Calculated properties

PBEsol run on ordered Fe3Sn0.5Ge0.5 [P4/mmm], with the lattice vectors of Fe6GaGe finished: DOS near E_F (about ±0.2 eV) = 0.818 states/eV per atom, spin polarization ratio near the Fermi energy = -68.33 %, largest local magnetic moment (spin contribution) = 2.120 μB
r2SCAN run on Nb8Mo6FeNi [Fmmm], at a pressure of 9 GPa finished: unit-cell edge length a = 6.338 angstrom, unit-cell parameter b = 8.869 angstrom, unit-cell parameter c = 17.67 angstrom, density = 9.583 g/cc, average nearest-neighbor distance = 2.678 angstrom, smallest first-neighbour distance of nickel = 2.684 angstrom
r2SCAN+D3(BJ) run on C10H10Cl4N2Pt [C2/m], at a pressure of 6 GPa finished: first-shell H bond distance (max.) = 1.079 angstrom, dilatation ΔV/V = -16.07 %
HSE06 run on Hf4TiTa [Amm2] finished: calculated band gap = 0.0 eV
PBEsol+SOC run on C16Co2F24Se8 [P-1] (remark: doubtful: the gap is so narrow that the bands may be crossed or inverted) finished: calculated band gap = 0.1 eV
r2SCAN+SOC run on Ti4ZnSiC2 [P-6m2] finished: calculated band gap = 0.0 eV
PET-OMat-S (machine-learned potential) run on BaPt2P [I41/amd] finished: lowest zone-center optical phonon frequency (negative if imaginary) = 17.93 cm^-1
HSE06 run on V3Co2Pt [P4/mmm] finished: DOS near E_F (about ±0.2 eV) = 0.763 states/eV per atom
LDA run on demicheleite-(Cl) (BiSCl) [Pnma] finished: calculated E_g^dir = 1.686 eV; vs experiment: band gap 1.9 eV (powder)
PBEsol run on LaTlSeTe [P-6m2], -1.6% biaxial strain in the (0001) plane finished: average volume per atom = 33 Å^3/atom
HSE06 run on orthorhombic cesium lead bromide, -0.8% [010] uniaxial strain finished: calculated E_g^dir = 3.884 eV, median optical transition energy E_med = 6.951 eV
mBEEF run on Bi2Ta2O7 [Fd-3m] finished: DOS near E_F (about ±0.4 eV) = 0.554 states/eV per atom